Computed values

formula; symmetry; theory; computed energy gap [eV]; lab value
monoclinic Ta20C19; C2/m; r2SCAN; 0.0; -
PbMn13SeS13; P1; HSE06; 2.7; -
MgAl2Te2S2; P-3m1; HSE06; 3.1; -
MgGeO3; Pnma; HSE06; 4.7; MgGeO3 (Pbca): optical gap = 5.68 eV (polycrystal, 295 K, diffuse reflectance)
monoclinic AgSbO2(OH)2; C2/m; rev-vdW-DF2; 0.7; -
rhombohedral GaGeSe; R-3m; HSE06; 1.1; -
rhombohedral Bi3AsTe6; R3m; HSE06+D3; 0.5; -
monoclinic Na2ZnSnO4; Pc; r2SCAN; 2.3; -
hexagonal Ti2BP; P63/mmc; r2SCAN; 0.0; -
monoclinic CaLaHgAuO4; P2/m; r2SCAN; 2.6; -
rhombohedral NaBiSe2; R-3m; DD-r2SCANH with spin-orbit coupling; 1.3; -
rhombohedral Tl2CaTe2; R-3m; HSE06; 1.0; -